formula; space group; system; method; remark; result; expt.
NaCaClBr₂; Cmcm; -; HSE06 hybrid DFT; -; "computed max. energy gap near E_F 5.522 eV; computed energy gap between occupied and unoccupied states 5.522 eV"; -
chalcopyrite ZnSnP₂; -; lead dopant on a tin site, 1 in 10; HSE12s+SOC; -; "computed max. energy gap near E_F 1.581 eV; computed energy gap between occupied and unoccupied states 1.581 eV"; undoped ZnSnP2 (I-42d): band gap = 1.45 eV (298 K)
KHO; P21/c; Cs substituting for K, 1 in 24; DD-RSH-CAM; doubtful: the cells may differ in a second way, such as a distortion that only some of them made, so their differences needn't come from the stated change; "computed max. energy gap near E_F 8.423 eV; computed energy gap between occupied and unoccupied states 8.423 eV"; -
ordered Ga₀.₂₅Al₀.₇₅P₀.₂₅As₀.₇₅; Pmm2; -; DSH; -; "computed max. energy gap near E_F 2.145 eV; computed energy gap between occupied and unoccupied states 2.145 eV"; -
Ba₂LaNbO₆; C2/m; rubidium dopant on a barium site, 1 in 6; HSE06 hybrid DFT; -; "computed max. energy gap near E_F 4.218 eV; computed energy gap between occupied and unoccupied states 0.112 eV; M_tot per cell 1 μ_B; max. atomic spin moment m_s 0.416 μ_B"; -
cubic BaSnO₃; Pm3̄m; germanium dopant on a tin site, 1 in 8; HSEsol; -; "computed max. energy gap near E_F 2.171 eV; computed energy gap between occupied and unoccupied states 2.171 eV"; undoped BaSnO3 (perovskite, Pm-3m): band gap = 3.1 eV
Cd₅Zn₂STe₆; P1; neutral cadmium-site vacancy (site 4 of 5), 28-atom cell; r2SCAN+rVV10; -; "computed max. energy gap near E_F 1.209 eV; computed energy gap between occupied and unoccupied states 0.000 eV"; -
Ba₈Te₄PS₁₅; Cm; -; HSE06 hybrid DFT; -; "computed max. energy gap near E_F 0.889 eV; computed energy gap between occupied and unoccupied states 0.889 eV; max. atomic spin moment m_s 0.357 μ_B"; -
langasite-type Ba₃Ga₃Si₂NbO₁₄; -; hydrogen dopant on an oxygen site (site 1 of 3), 2.38% H; HSE06 hybrid DFT; doubtful: a missing or small moment may come from starting with too little spin, or none; "computed max. energy gap near E_F 5.117 eV; computed energy gap between occupied and unoccupied states 0.000 eV"; -
SrHOBr; P6₃mc; -; HSE06 hybrid DFT; -; "computed max. energy gap near E_F 5.779 eV; computed energy gap between occupied and unoccupied states 5.779 eV"; -
Li₂TiN₂; P3̄m1; -; TPSSh; -; "computed max. energy gap near E_F 1.595 eV; computed energy gap between occupied and unoccupied states 1.595 eV"; -
ilmenite-type MgGeO₃; -; -; LAK; -; "computed max. energy gap near E_F 5.220 eV; computed energy gap between occupied and unoccupied states 5.220 eV"; MgGeO3 (Pbca): optical gap = 5.68 eV (polycrystal, 295 K, diffuse reflectance)
CaPb₄S₅; I4/m; -; HSE06 hybrid DFT; -; "computed max. energy gap near E_F 1.645 eV; computed energy gap between occupied and unoccupied states 1.645 eV"; -
CaIrO3-type MgSiO₃; -; nickel dopant on a silicon site, 1 in 6; HSE06 hybrid DFT; -; "computed max. energy gap near E_F 3.946 eV; computed energy gap between occupied and unoccupied states 2.673 eV"; undoped MgSiO3 (enstatite, Pbca): band gap = 8.8 eV (300 K, normal-incidence specular reflectance)
Na₂TiF₆; P3̄1m; neutral lithium interstitial, 27-atom cell; SOGGA; -; "computed max. energy gap near E_F 4.953 eV; computed energy gap between occupied and unoccupied states 0.000 eV"; -
ordered Cd₀.₈₇₅Zn₀.₁₂₅S; Imm2; neutral cadmium-site vacancy (site 2 of 4), 32-atom cell; HSE06 hybrid DFT; doubtful: the moment doesn't fit the electron count, so bands are partly filled on this k-mesh; "computed max. energy gap near E_F 0.914 eV; computed energy gap between occupied and unoccupied states 0.000 eV; M_tot per cell 1.5 μ_B; max. atomic spin moment m_s 0.222 μ_B"; -
Ga₂Al₉InP₆Sb₆; Pm; far pair; HISS; -; "computed max. energy gap near E_F 1.338 eV; computed energy gap between occupied and unoccupied states 1.338 eV"; -
HfBr₂I₂; P1̄; -; rVV10; -; "computed max. energy gap near E_F 2.092 eV; computed energy gap between occupied and unoccupied states 2.092 eV"; -
RuAgF₆; P3̄1c; oxygen dopant on a fluorine site, 2.78% O; HSE06 hybrid DFT; doubtful; computed max. energy gap near E_F 1.875 eV; -
spinel CdIn₂O₄; Fd3̄m; -; evGW0@r2SCAN; -; "computed max. energy gap near E_F 2.275 eV; computed energy gap between occupied and unoccupied states 2.275 eV"; -
Ag₂CdP₂S₆; -; neutral phosphorus-on-silver antisite defect in a sheet, 33-atom cell; HISS; -; "computed max. energy gap near E_F 2.478 eV; computed energy gap between occupied and unoccupied states 2.478 eV"; -
GaAl₅N₅P; R3; -; PBEsol+D3(BJ); -; "computed max. energy gap near E_F 2.135 eV; computed energy gap between occupied and unoccupied states 2.135 eV"; -
NaLi₂AcP₂; P3̄m1; neutral lithium-on-sodium antisite defect, 54-atom cell; HSE06 hybrid DFT; -; "computed max. energy gap near E_F 1.473 eV; computed energy gap between occupied and unoccupied states 1.473 eV"; -
CaMo₂O₄; Imma; vanadium dopant on a molybdenum site, 1 in 8; r2SCAN+rVV10; doubtful; "computed max. energy gap near E_F 0.541 eV; computed energy gap between occupied and unoccupied states 0.205 eV"; -